Computed values

compound  symmetry  case  functional  remark  result  experiment
ZnTiF6  Fm-3m  neutral Ti interstitial, 32-atom cell  DFT-PBEsol  -  calculated widest gap in the density of states around EF 4.013 eV; calculated gap between the highest occupied and lowest unoccupied levels 0.000 eV  -
BaFe2B2O7  R32  Mn substituting for Fe, 1 in 6  DFT-HSE06  not the ground state  calculated widest gap in the density of states around EF 3.520 eV; calculated gap between the highest occupied and lowest unoccupied levels 3.520 eV; net spin magnetisation per cell 29 Bohr magnetons; maximum spin magnetic moment on a single atom 4.180 Bohr magnetons  -
RbNaO  #129  -  PBEsol+D3(BJ)  -  calculated widest gap in the density of states around EF 2.192 eV; calculated gap between the highest occupied and lowest unoccupied levels 2.192 eV  -
InAlB2P4  Pmm2  -  DFT-PBEsol  -  calculated widest gap in the density of states around EF 0.307 eV; calculated gap between the highest occupied and lowest unoccupied levels 0.307 eV  -
aluminum nitride  #225  Zn(Al) center, substitution level 1/16  DFT-PBEsol  -  calculated widest gap in the density of states around EF 4.247 eV; calculated gap between the highest occupied and lowest unoccupied levels 0.000 eV  undoped AlN (wurtzite, P63mc): band gap 6.0 eV (300 K)
LaSF  P-6m2  O substituting for F, 1 in 18  DFT-HSE06  -  calculated widest gap in the density of states around EF 2.555 eV  undoped LaSF (P4/nmm): band gap 2.71 eV (powder, diffuse reflectance)
InGaS3  #169  -  DFT-HSE06  -  calculated widest gap in the density of states around EF 3.210 eV; calculated gap between the highest occupied and lowest unoccupied levels 3.210 eV  band gap 2.73 eV (imaging spectroscopic ellipsometry)
CaH2CdO2Cl2  #156  V(H)^0 center (site 2 of 2), 32-atom simulation cell  DFT-HSE06  -  calculated widest gap in the density of states around EF 3.070 eV; calculated gap between the highest occupied and lowest unoccupied levels 3.070 eV; net spin magnetisation per cell 1 Bohr magnetons; maximum spin magnetic moment on a single atom 0.908 Bohr magnetons  -
ordered Cd0.5Zn0.5Te  #160  Zn(Te)^0 center (next to 1 Cd and 3 Zn), -3% biaxial strain in the (0001) plane (cubic {111}), 28-atom supercell  PBE0@PBE  -  calculated widest gap in the density of states around EF 1.383 eV; calculated gap between the highest occupied and lowest unoccupied levels 1.383 eV  -
Ra2CdBi2  Ibam  neutral Bi vacancy, 30-atom cell  DFT-r2SCAN  -  calculated widest gap in the density of states around EF 0.553 eV; calculated gap between the highest occupied and lowest unoccupied levels 0.000 eV  -
brownmillerite Sr2In2O5  -  P(O) center (site 1 of 3), substitution level 1/20  DFT-HSE06  doubtful  calculated widest gap in the density of states around EF 1.322 eV  -
tantala  #65  -  DD-r²SCANH  -  calculated widest gap in the density of states around EF 4.287 eV; calculated gap between the highest occupied and lowest unoccupied levels 4.287 eV  Ta2O5 (phase not stated): band gap 3.9 eV